AgBr2Cu in P3m1, trigonal by DFT (LDA) -> single-crystal elastic constant C13 47.97 GPa, single-crystal elastic constant C33 88.76 GPa, single-crystal elastic constant C44 5.94 GPa
C2SiTi in P3m1, trigonal by DFT (LDA) -> single-crystal elastic constant C13 115.5 GPa, single-crystal elastic constant C33 379.7 GPa, single-crystal elastic constant C44 40.26 GPa, Poisson's ratio from the Hill-averaged bulk and shear moduli 0.327, polycrystalline longitudinal elastic wave velocity vl 9.092 km/s, aggregate shear-wave velocity VS 4.606 km/s
Cd4SSe2Te in P-42m, tetragonal by DFT-PBEsol -> single-crystal elastic constant C13 45.38 GPa, single-crystal elastic constant C33 63.70 GPa, single-crystal elastic constant C44 21.87 GPa, Poisson's ratio from the Hill-averaged bulk and shear moduli 0.365, polycrystalline longitudinal elastic wave velocity vl 3.597 km/s, aggregate shear-wave velocity VS 1.659 km/s
ScGa2AlN4 in P-42m by DFT-PBEsol -> single-crystal elastic constant C13 143.7 GPa, single-crystal elastic constant C33 225.1 GPa, single-crystal elastic constant C44 105.2 GPa
ordered AlP0.75As0.25 in P-4m2, tetragonal by DFT-PBE -> single-crystal elastic constant C13 58.03 GPa, single-crystal elastic constant C33 119.2 GPa, single-crystal elastic constant C44 58.06 GPa, Poisson's ratio from the Hill-averaged bulk and shear moduli 0.259, hardness (Vickers, empirical estimate) 6.832 GPa, polycrystalline longitudinal elastic wave velocity vl 7.228 km/s
ordered Rb0.5Li0.5H in P4/mmm, tetragonal by DFT-PBE -> single-crystal elastic constant C13 8.52 GPa, single-crystal elastic constant C33 34.23 GPa, single-crystal elastic constant C44 12.09 GPa, Poisson's ratio from the Hill-averaged bulk and shear moduli 0.208, polycrystalline longitudinal elastic wave velocity vl 4.051 km/s, aggregate shear-wave velocity VS 2.461 km/s
BiHgNSi in P3m1, trigonal by optB88-vdW -> single-crystal elastic constant C13 24.55 GPa, single-crystal elastic constant C33 110.1 GPa, single-crystal elastic constant C44 0.51 GPa, Poisson's ratio from the Hill-averaged bulk and shear moduli 0.415, polycrystalline longitudinal elastic wave velocity vl 2.833 km/s, aggregate shear-wave velocity VS 1.082 km/s
HfN2Nb in P-6m2, hexagonal by DFT-PBEsol -> single-crystal elastic constant C13 161.1 GPa, single-crystal elastic constant C33 607.5 GPa, single-crystal elastic constant C44 146.9 GPa, Poisson's ratio from the Hill-averaged bulk and shear moduli 0.260, polycrystalline longitudinal elastic wave velocity vl 6.870 km/s, aggregate shear-wave velocity VS 3.912 km/s
GeMg2O6Sn in R3, rhombohedral by revPBE+D3(BJ) -> single-crystal elastic constant C13 70.10 GPa, single-crystal elastic constant C33 244.4 GPa, single-crystal elastic constant C44 75.91 GPa, Poisson's ratio from the Hill-averaged bulk and shear moduli 0.256, polycrystalline longitudinal elastic wave velocity vl 7.195 km/s, aggregate shear-wave velocity VS 4.120 km/s
Al2AgCu in P-6m2 by DFT-PBEsol -> single-crystal elastic constant C13 71.72 GPa, single-crystal elastic constant C33 228.2 GPa, single-crystal elastic constant C44 38.09 GPa, Drude plasma energy ħω_p averaged over directions 6.931 eV, intraband plasma frequency ωp (E ∥ ab) 7.039 eV, intraband plasma frequency ωp (E ∥ c) 6.712 eV
VS2 (vanadium(IV) sulfide) in P-3m1, trigonal by rev-vdW-DF2 -> single-crystal elastic constant C13 17.53 GPa, single-crystal elastic constant C33 48.27 GPa, single-crystal elastic constant C44 19.74 GPa, Poisson's ratio from the Hill-averaged bulk and shear moduli 0.200
Al2AsSb in P-4m2 by r2SCAN+D3(BJ) -> single-crystal elastic constant C13 49.30 GPa, single-crystal elastic constant C33 101.7 GPa, single-crystal elastic constant C44 48.55 GPa, Poisson's ratio from the Hill-averaged bulk and shear moduli 0.260, hardness (Vickers, empirical estimate) 5.762 GPa, polycrystalline longitudinal elastic wave velocity vl 5.394 km/s
WMoS2Se2 in P-6m2 by GFN1-xTB (tight binding) (remark: doubtful: it relaxed to a cell whose proportions differ from the given one's by over 8%) -> single-crystal elastic constant C13 10.44 GPa, single-crystal elastic constant C33 89.88 GPa, single-crystal elastic constant C44 12.13 GPa, Poisson's ratio from the Hill-averaged bulk and shear moduli 0.250
AlBiO6ScY in R3, rhombohedral by DFT-PBE -> single-crystal elastic constant C13 91.29 GPa, single-crystal elastic constant C33 184.6 GPa, single-crystal elastic constant C44 60.46 GPa, Poisson's ratio from the Hill-averaged bulk and shear moduli 0.312, polycrystalline longitudinal elastic wave velocity vl 6.141 km/s, aggregate shear-wave velocity VS 3.207 km/s
C2SiZr in P63mc, hexagonal by DFT-PBEsol -> single-crystal elastic constant C13 124.9 GPa, single-crystal elastic constant C33 251.5 GPa, single-crystal elastic constant C44 16.65 GPa, Poisson's ratio from the Hill-averaged bulk and shear moduli 0.381
C2HfTa in P4/mmm, tetragonal by DFT-PBEsol -> single-crystal elastic constant C13 113.8 GPa, single-crystal elastic constant C33 686.4 GPa, single-crystal elastic constant C44 197.3 GPa, Poisson's ratio from the Hill-averaged bulk and shear moduli 0.199, polycrystalline longitudinal elastic wave velocity vl 6.578 km/s, aggregate shear-wave velocity VS 4.034 km/s
MgPb2SeTe2 in P-3m1, trigonal by DFT-PBE -> single-crystal elastic constant C13 32.11 GPa, single-crystal elastic constant C33 67.66 GPa, single-crystal elastic constant C44 29.83 GPa, Poisson's ratio from the Hill-averaged bulk and shear moduli 0.276, polycrystalline longitudinal elastic wave velocity vl 3.268 km/s, aggregate shear-wave velocity VS 1.818 km/s
Ga4SSe2Te in P3m1, trigonal by r2SCAN+D4 -> single-crystal elastic constant C13 9.41 GPa, single-crystal elastic constant C33 29.66 GPa, single-crystal elastic constant C44 8.40 GPa
C5HfSi4 in I-4, tetragonal by DFT-PBEsol -> single-crystal elastic constant C13 151.5 GPa, single-crystal elastic constant C33 316.2 GPa, single-crystal elastic constant C44 132.8 GPa, Poisson's ratio from the Hill-averaged bulk and shear moduli 0.277, polycrystalline longitudinal elastic wave velocity vl 8.156 km/s, aggregate shear-wave velocity VS 4.528 km/s
AlGaInP3 in P3m1, trigonal by DFT-PBEsol -> single-crystal elastic constant C13 41.96 GPa, single-crystal elastic constant C33 153.8 GPa, single-crystal elastic constant C44 36.32 GPa, Poisson's ratio from the Hill-averaged bulk and shear moduli 0.274, hardness (Vickers, empirical estimate) 6.287 GPa, polycrystalline longitudinal elastic wave velocity vl 5.893 km/s
AlO3Y in P3m1, trigonal by DFT-PBE -> single-crystal elastic constant C13 44.92 GPa, single-crystal elastic constant C33 56.20 GPa, single-crystal elastic constant C44 39.46 GPa, Poisson's ratio from the Hill-averaged bulk and shear moduli 0.272, polycrystalline longitudinal elastic wave velocity vl 5.646 km/s, aggregate shear-wave velocity VS 3.160 km/s [experimental value: AlO3Y (Pnma): longitudinal speed of sound 8.13 km/s (at room temperature, from the elastic moduli and density); AlO3Y (perovskite structure, Pnma): transverse speed of sound 4.57 km/s (polycrystal)]
As2Ga2InSb in P3m1, trigonal by DFT (r2SCAN) (remark: doubtful) -> single-crystal elastic constant C13 29.68 GPa, single-crystal elastic constant C33 121.7 GPa, single-crystal elastic constant C44 31.61 GPa
O8ScSi2Ta in I-4m2, tetragonal by DFT (LDA) -> single-crystal elastic constant C13 160.3 GPa, single-crystal elastic constant C33 515.8 GPa, single-crystal elastic constant C44 114.7 GPa, Poisson's ratio from the Hill-averaged bulk and shear moduli 0.298, polycrystalline longitudinal elastic wave velocity vl 8.473 km/s, aggregate shear-wave velocity VS 4.544 km/s
HfSnSi2O8 in I-4m2 by DFT (r2SCAN) -> single-crystal elastic constant C13 155.2 GPa, single-crystal elastic constant C33 480.3 GPa, single-crystal elastic constant C44 104.1 GPa